Q: What does PET-OMAD-S (machine-learned potential) give for tetragonal Sc2O2Te (I4/mmm, No. 139) (-2% uniaxial strain along [001])?
A: The V/N is 15.3 Å3/atom.

Task: estimate the DFT (PBE) result for rhombohedral ordered Hf0.2Zr0.8N (R-3m, No. 166) (-1.5% uniaxial strain along [0001]).
Answer: V/N 12.0 Å3/atom

Q: What does DFT (PBE) give for chalcopyrite magnesium silicon nitride (I-42d, No. 122) (-0.8% uniaxial strain along [001])?
A: The V/N is 10.8 Å3/atom.

Task: estimate the DFT (PBE) result for ScYAl2O6 (P-3m1) (-2% biaxial strain in the (0001) plane).
Answer: V/N 11.1 Å3/atom

Task: estimate the rev-vdW-DF2 result for tetragonal Fe2ZrSi2 (I4/mmm, No. 139) (+2.4% biaxial strain in the (001) plane).
Answer: V/N 14.1 Å3/atom

Q: What does rev-vdW-DF2 give for rhombohedral NiTiCl6 (R3, No. 146) (+1.5% biaxial strain in the (0001) plane)?
A: The V/N is 22.6 Å3/atom.

Task: estimate the PET-MAD-S 1.6 (machine-learned potential) result for C49-titanium disilicide (+1.5% biaxial strain in the (010) plane).
Answer: V/N 14.4 Å3/atom
Measurements on unstrained TiSi2 (Fddd) find a volume of 14.14 Å³/atom (diffraction).

Q: What does MACE-MPA-0 (machine-learned potential) give for Cd2SnCuO4 (Pmm2)?
A: The V/N is 15.3 Å3/atom.

Task: estimate the DFT (PBEsol) result for Pb2CGe (P-4m2).
Answer: V/N 24.7 Å3/atom

Q: What does PET-OMAD-S (machine-learned potential) give for triclinic SnGeSi2O8 (P1, No. 1) (-1.2% biaxial strain in the (001) plane)?
A: The V/N is 15.0 Å3/atom.

Q: What does PET-OMat-S (machine-learned potential) give for hexagonal FeRhGe (P-62m, No. 189)?
A: The V/N is 14.2 Å3/atom.

Q: What does DFT (PBE) give for trigonal In5AlN6 (P3m1, No. 156) (-1.5% biaxial strain in the (0001) plane)?
A: The V/N is 14.8 Å3/atom.

Task: estimate the SevenNet-l3i5 (machine-learned potential) result for rhombohedral Bi3AlO6 (R3, No. 146).
Answer: V/N 14.5 Å3/atom

Q: What does MACE-MPA-0 (machine-learned potential) give for TiVO4 (Pmn21) (+1.5% biaxial strain in the (001) plane)?
A: The V/N is 10.7 Å3/atom.

Q: What does DFT (PBEsol) give for rhombohedral Ga4Br7 (R-3m, No. 166) (+0.75% biaxial strain in the (0001) plane)?
A: The V/N is 30.8 Å3/atom.

Task: estimate the SevenNet-l3i5 (machine-learned potential) result for trigonal HfCrN2 (P-3m1, No. 164).
Answer: V/N 10.6 Å3/atom

Q: What does DFT (PBE) give for cinnabar-type mercuric telluride (-0.5% biaxial strain in the (0001) plane)?
A: The V/N is 33.5 Å3/atom.
Experiment gives unstrained HgTe (F-43m) a volume of 33.50 Å³/atom (diffraction).

Task: estimate the DFT (PBEsol) result for hexagonal ordered Sn0.5Ge0.5 (P63mc, No. 186) (at 6 GPa).
Answer: V/N 26.0 Å3/atom

Task: estimate the DFT (PBE) result for B2 cesium iodide (-3.6% biaxial strain in the (110) plane).
Answer: V/N 48.6 Å3/atom
When unstrained CsI (Pm-3m) is measured, the volume is 47.62 Å³/atom (diffraction).

Q: What does EAM (force field) give for CsCl-type MgPd?
A: The V/N is 17.9 Å3/atom.
Experiment gives it a volume of 15.78 Å³/atom (diffraction).

Task: estimate the vdW-DF-cx result for orthorhombic Na2NiO2 (Cmc21, No. 36).
Answer: V/N 12.0 Å3/atom
Experimentally, it has a volume of 11.84 Å³/atom (diffraction).

Q: What does PET-MAD-S 1.6 (machine-learned potential) give for FeNiB2 (Pmn21)?
A: The V/N is 7.7 Å3/atom.

Task: estimate the GFN1-xTB (tight binding) result for SiC (P3m1) (-1.5% biaxial strain in the (0001) plane).
Answer: V/N 11.0 Å3/atom
When unstrained SiC (R3m) is measured, the volume is 10.35 Å³/atom (diffraction).

Q: What does DFT (PBE) give for monoclinic ordered Ta0.25Nb0.75N (Pm, No. 6) (-0.5% uniaxial strain along [010])?
A: The V/N is 13.0 Å3/atom.